Simulation summary

Calculations on CH3C(CH)(CH3)NH2* → CH3C(C)(CH3)NH2* + H* on Mo(110) with r2SCAN+rVV10//rev-vdW-DF2 (remark: the same calculation in rev-vdW-DF2 missed its lab check) yield a forward barrier E_a,fwd, referenced to the adsorbed reactant of 0.38 eV.
Calculations on one H2O molecule in silicon-rich a-SiN:H ([H] = 13 at.%, cell composition Si52N56H16) (at the bottleneck of one simulation cell, in a ring of 8 Si and 6 N, centered 1.73 Å from the nearest atom of the unperturbed glass, shortest contact H–H 1.19 Å) with transition-state theory on r2SCAN+rVV10 (remark: not checked against measurements; the glass is a bond-switching model; may hold only below about 10^4 Pa; for the intact gas, which may also react with the glass; uncertain by an order of magnitude or more; a real film may be far more permeable) yield a log₁₀[P/(mol m⁻¹ s⁻¹ Pa⁻¹)] (that cell, dilute gas, 25 °C) of -88.0.
With B2GP-PLYP-D3(BJ)//ωB97X-D3(BJ), we obtain for dissociative ionization of gas-phase AlH(AsH3) by electron impact to give Al(AsH3)⁺ + H + 2e⁻ (remark: not checked against measurements; the neutral has a lower form) a minimum energy thermochemically required for the reaction at 0 K of 8.25 eV.
With LDA, we obtain for tetragonal (P42/nmc) ZrO2 with Si on 6.25% of the cation sites (clamped to the polar phase's (001) plane at +1% biaxial strain, in its own lowest orientation, one quasi-random Zr30Si2O64 cell) (remark: not checked against measurements; the tetragonal cell is distorted, and is tetragonal only on average) a shortest edge length of the pseudo-cubic unit cell of 4.982 Å, a middle pseudocubic lattice parameter of 5.054 Å and a pseudocubic long-axis length of 5.289 Å.
Calculations on tetragonal dizirconium silicide in No. 140 (off-stoichiometric, +0.2 at.% Zr) with RPBE + dilute-defect thermodynamics (remark: the same calculation in r2SCAN missed its lab check on diffusion in compounds; a lower path may exist) yield an effective activation energy for diffusion along c via the Si antisite-vacancy pair at 300 °C (formation + migration) of 10.76 eV.
Calculations on the aqueous-phase deprotonation reaction C3H8NO2⁺ → C3H7NO2 + H⁺ (ligand, in any protonation state: L-alaninate) with DLPNO-CCSD(T)/CBS//B3LYP-D4 plus ωB97M-V/SMD solvation with no outer waters and a literature proton hydration energy (remark: the same calculation in ωB97M-V/SMD missed its lab check; the method's mean absolute error on like measurements is 3.2 log units) yield an acid ionization constant (pK_a) at 25 °C of 3.0.
With r2SCAN, we obtain for an Ir-for-Si substitution (Ir_{Si}) in 4H-silicon carbide (Si(h) site, total magnetization 1 μ_B (q = 0) and 2 μ_B (q = -1)) a mass-weighted displacement ΔQ between charge states 0 and -1 of 0.60 amu^½ Å and a maximum atomic displacement between charge states 0 and -1 of 0.07 Å.
Calculations on one HCl molecule in hydrogenated amorphous SiCN with 39 atomic percent hydrogen (simulated as Si36N22C28H54) (one cell's permeation bottleneck, inside a 13 Si/10 C/3 N ring, center 1.73 Å from the nearest original glass atom position, tightest contact 1.98 Å from H to H) with transition-state theory on r2SCAN+rVV10 (remark: not checked against measurements; the glass is a bond-switching model; for the intact gas, which may also react with the glass; uncertain by an order of magnitude or more; a real film may be far more permeable) yield a log₁₀[P/(mol m⁻¹ s⁻¹ Pa⁻¹)] (that cell, dilute gas, 200 °C) of -22.9 and a log₁₀[P/(mol m⁻¹ s⁻¹ Pa⁻¹)] (that cell, dilute gas, 400 °C) of -20.5.
Calculations on a C atom (in C6H15O3Si; bonded to 2 H, O and C; C-O 1.44 Å, C-C 1.51 Å; one of 2 alike) of the adsorbed product of the step O-H* + Si(OEt)4 → O-Si(OEt)3* + EtOH on InGaZnO4 (amorphous, 6.9 surface OH per nm²) (at a coverage of 0.86/nm²) with PBEsol ΔSCF on r2SCAN+rVV10 geometries (remark: not checked against measurements; one small patch, and a learned potential made the glass; the surface is metastable, as it has a lower form; the product may have lower forms) yield a core-level C 1s binding-energy shift (relative to C bonded to 2 H, O and C in gaseous Si(OEt)4) of -0.55 eV.
Calculations on SiFI3 adsorbed on Mo/Si-terminated tetragonal MoSi2(110) with r2SCAN+rVV10//rev-vdW-DF2 (remark: the same calculation in rev-vdW-DF2 missed its lab check) yield a ΔE_ads (negative for stable adsorption) of -3.02 eV and a formation energy relative to HF(g), SiH4(g), HI(g) and H2(g) of -6.35 eV.
With ωB97M-V with measured sublimation enthalpies and rev-vdW-DF2's formation energy of the solid, we obtain for the net deposition reaction IrF6 (g) + 5⁄2 SiH3Cl (g) -> IrSi (s) + 3⁄2 SiF4 (g) + 5⁄2 H2 (g) + 5⁄2 HCl (g) (remark: this method missed its lab check) a ΔH_rxn(298 K) of -15.12 eV.
Calculations on the appearance of Cl⁺ from gaseous SnCl3(OAc) under electron impact (co-products: SnCl2(OAc) + 2 e⁻) with B2GP-PLYP-D3(BJ)//ωB97X-D3(BJ) (remark: not checked against measurements) yield a minimum energy thermochemically required for the reaction at 0 K of 16.36 eV.
Calculations on a gain peak (mostly the Si-H stretch of SiH3 bonded to Si) in the infrared difference spectrum (after less before, reacting groups only, field normal to the surface, 20 cm-1 line width) of the step SiH4(g) → SiH3* + H* (at the two atoms of one dimer (bare Si and bare Si)) on clean Si0.75Ge0.25(001)-2×1 (cell area 2.4 nm²) with r2SCAN+rVV10 (remark: not checked against measurements; this method's intensities are noisy on Si and Ge, and weak ones by twofold or more; the product may have lower forms) yield a height-matched single-line IR intensity gained per simulation cell of 26 km/mol.
With r2SCAN, we obtain for a Zn atom (bonded to 5 O; 3.53 Å from the defect) at interstitial H (charge -1; as a hydroxyl; nearest metals In at 2.5 Å, In at 2.6 Å, Zn at 2.6 Å, Zn at 2.7 Å and In at 2.9 Å) in amorphous mixed oxide of indium, gallium and zinc in the atomic proportions 5:1:6 (remark: such values missed their lab check; a learned potential made the glass; it may ionize in a larger cell; metals trap two of the electrons, and in HSE06 such forms are almost never as stable as charge +1; includes a lasting rearrangement of the glass) a ⁶⁷Zn quadrupole coupling constant (C_Q) of 15.3 MHz and an electric-field-gradient (EFG) asymmetry η of 0.10.
With r2SCAN+rVV10, we obtain for Sc-substituted rutile TiO2 with interstitial lithium (8-f.u. supercell, 2 Sc_Ti, 2 Li_i) (minimum-energy configuration among those examined, no residual stress, sp. gr. C2, rutile parent-cell axes (a ≤ b)) (remark: not checked against measurements; undoped rutile TiO2 comes out much too soft; includes local shifts around the defects) an average a-axis polar displacement of titanium atoms of 0.000 Å, a mean Ti polar displacement ⟨u_b⟩ of 0.000 Å and a site-averaged Ti polar displacement δ_c of 0.053 Å.
Calculations on an O atom (bonded to 2 In and 2 Zn; to 2 In and 1 Zn without the defect; 3.08 Å from the defect) at interstitial H (charge -1; as H on metal; nearest metals In at 2.0 Å, In at 2.0 Å, In at 2.3 Å, Zn at 3.0 Å and Zn at 3.0 Å) in amorphous mixed oxide of indium, gallium and zinc in the atomic proportions 4:2:3 with r2SCAN (remark: such values missed their lab check; a learned potential made the glass; usually not the lowest form at this charge; includes a lasting rearrangement of the glass) yield a ¹⁷O quadrupolar coupling constant C_Q of 2.95 MHz and an electric-field-gradient (EFG) asymmetry η of 0.17.
Calculations on a single gas-phase pair of neutral Si and Ni atoms (lowest state found, head-on (180° c.m. scattering), c.m. energies) with scalar-relativistic PBE0 (remark: not checked against measurements) yield a distance of closest approach r_0 at E = 1000 eV of 0.4569 Å and a distance of closest approach r_0 at E = 3000 eV of 0.3038 Å.
Calculations on the gas-phase reaction Ir(C5Me5)(CO)2 + H2 → IrH(CO)2 + C5Me5H with PBE0-D3(BJ) yield a magnitude of the imaginary vibrational frequency at the first-order saddle point of 1021 cm-1, a length of the cleaving H-H bond at the saddle point of 1.124 Å, a breaking Ir-C bond length in the transition state of 2.822 Å, a r‡(C···H), forming of 1.522 Å and a r‡(Ir···H), forming of 1.683 Å.
Calculations on the reaction Me-amd* → CH3CNCH3* + CH3N* on Ru/Si-terminated CsCl-type RuSi(110) (Me-amd: N,N'-dimethylacetamidinate) with r2SCAN+rVV10//rev-vdW-DF2 (remark: the same calculation in rev-vdW-DF2 missed its lab check) yield a forward barrier E_a,fwd, referenced to the adsorbed reactant of 1.29 eV.
With r2SCAN+rVV10, we obtain for (Ca, Si)-codoped w-GaN with Ca on 8.33% and Si on 8.33% of cation sites ((0001) film, -2% biaxial strain, one Ga40Ca4Si4N48 SQS) a volumetric mass density of 5.747 g cm⁻³, an ω_eff,⊥ of the polar phonons (⊥ c) of 563 cm-1 and an effective polar optical phonon frequency parallel to the c axis of 534 cm-1.
With r2SCAN + SOC, we obtain for SrSn in Cmcm (r2SCAN structure, axes c < a < b) a (ρ₀λ)_a, constant mean free path of 40.3 ×10⁻¹⁶ Ω m², a b-axis ρ₀λ figure of merit in the constant-mean-free-path approximation of 76.1 ×10⁻¹⁶ Ω m², a c-axis ρ₀λ figure of merit in the constant-mean-free-path approximation of 28.3 ×10⁻¹⁶ Ω m² and a ρλ (constant λ, from direction-averaged σ) of 41.0 ×10⁻¹⁶ Ω m².
With r2SCAN+rVV10, we obtain for bis(dimethylamino)dimethylsilane adsorbed on a-SiO2 with an OH site density of 4.1 sites/nm² (1.45 nm² supercell) (remark: not checked against measurements; one patch of a glass that a learned potential made; the slab has a lower form) a non-dissociative adsorption energy (negative if bound) of -1.30 eV.
Calculations on the (110) surface of cubic niobium in No. 229 (no reconstruction) with PBEsol (remark: not checked against measurements) yield a WF of 4.62 eV. In experiments on it, the work function is 4.96 eV (single crystal, (110) face, Kelvin probe force spectroscopy).
With transition-state theory on HSE06-D3(BJ)//r2SCAN+rVV10, we obtain for the etch step (*Si)GeBr3 + H2O(g) → *SiH + GeBr3(OH)(g) (H2O breaking the last Ge-Si back bond) on H-terminated Si(111) (one H per surface Si atom) (1.15 nm² surface cell) (remark: r2SCAN+rVV10 missed its lab check on barriers) a base-10 logarithm of the reaction rate in s⁻¹ per unoccupied site, starting from the gaseous reactant at 1 Torr and 25 °C of -35.4, a base-10 logarithm of the reaction rate in s⁻¹ per unoccupied site, starting from the gaseous reactant at 1 Torr and 250 °C of -19.1, a base-10 logarithm of the reaction rate in s⁻¹ per unoccupied site, starting from the gaseous reactant at 1 Torr and 600 °C of -10.3, a decadic logarithm of the barrier-crossing rate constant in s⁻¹ from the adsorbed state at 25 °C of -29.8 and a decadic logarithm of the barrier-crossing rate constant in s⁻¹ from the adsorbed state at 250 °C of -12.3.
Calculations on a Hf atom (in C6H18HfN3; bonded to 3 N, and to O and 2 Ru of the surface) of the adsorbed product of the step Hf(NMe2)4 → Hf(NMe2)3* + NMe2* on (0001) face of ruthenium with 25% of its hcp hollows filled by oxygen in a 2×2 superstructure (at a coverage of 0.99/nm²) with PBEsol ΔSCF on r2SCAN+rVV10 geometries (remark: its lab check passed, but had no case like this; its calibration, in a metal, may not carry over; the product may have lower forms; less sure for a transition metal in a compound) yield a Hf 4f7/2 core-level binding energy relative to E_F (calibrated against one experimental peak) of 14.86 eV.
With TASK, we obtain for an O vacancy with added 2 H near the interface of HfO2 on Si(001) (0.3 Å into the amorphous HfO2 from interface 1, the upper (001) face of Si against HfO2) (remark: one site in one model; shallow levels aren't counted; the passivant doesn't stay bonded at the defect; its depth differs with its charge) an equilibrium trap charge state with E_F at E_v of Si of 2 e and a stable defect charge at the n-type limit of the Si gap (E_F = E_CBM) of 0.00 e.
With transition-state theory on r2SCAN-D4//PBE0-D3(BJ) with Lindemann falloff, we obtain for the gas-phase reaction CH2CCHC(CH2)OH → CH2CCCCH2 + H2O (remark: the same calculation in ωB97M-V missed its lab check on main-group rates) a log10 of the rate constant in s⁻¹ at 300 °C in 100 Pa of N2 of -14.0.
With rev-vdW-DF2, we obtain for the reaction TiCl* → Ti* + Cl* on Si-terminated C54-TiSi2(111) precovered with 8.8 Si per nm² (surface cell area 1.36 nm²) (remark: this method missed its lab check on clean surfaces' barriers) a forward barrier E_a,fwd, referenced to the adsorbed reactant of 1.05 eV, a reverse activation barrier from the separately adsorbed products of 0.21 eV and a TS energy shift, covered minus clean surface, gas-referenced of -0.31 eV.
Calculations on the formation of Al(OH)2(NH2)(H2O) and AlCl(OH)2(H2O) from HCl and Al(OH)2(NHAl(OH)2(H2O))(H2O) in aqueous solution (undissociated species, c = 1 mol/L, pure H2O as implicit solvent only) with LC-ωPBE-D3(BJ)/SMD//B3LYP-D4 (remark: checked against only a few measurements) yield a Gibbs free energy of reaction at 25 °C of -69.3 kJ mol⁻¹.
With r2SCAN+rVV10, we obtain for Ba-substituted polar orthorhombic HfO2 with Ba on 3.12% of cation sites and 1.56% of the O sites vacant to compensate it ((001) film, -3% biaxial strain, one Hf31BaO63 SQS) (remark: not checked against measurements) a computed bandgap (counting any defect levels) of 4.59 eV.
Calculations on interstitial H in amorphous In-Ga-Zn oxide (In:Ga:Zn = 10:1:1) with HSE06 (remark: a learned potential made the glass; not checked against measurements; leaves out levels buried in the valence band; some of its traps are shallow in r2SCAN, and may ionise in a larger cell) yield a standard deviation over sites of the filled Kohn-Sham defect level (charge -1, as a hydroxyl beside two trapped electrons) of 0.37 eV.
With transition-state theory on r2SCAN+rVV10, we obtain for (1-ethyl-1,4-cyclohexadiene)(ethylbenzene)ruthenium adsorbed on a full inhibitor layer of acetylacetone (enol) (bound by Hacac + NH2* → C5H7O2* + NH3; 3.4 per nm²) on amorphous Si3N4 film surface with NH2 and NH site densities of 4.3 and 4.3 nm⁻², respectively (1.16 nm² supercell) (remark: not checked against measurements; crowded by its periodic images; one patch of a glass that a learned potential made; the slab has a lower form; with estimated vibrations) an E_a(molecular desorption, 250 °C) in the Arrhenius rate law of 0.78 eV, a log₁₀ of the Arrhenius prefactor for desorption of the intact molecule, in s⁻¹, at 250 °C of 19.1, a log10(k_des/s⁻¹) for molecular desorption at 150 °C of 9.8, a log10(k_des/s⁻¹) for molecular desorption at 250 °C of 11.6 and a log10(k_des/s⁻¹) for molecular desorption at 350 °C of 12.7.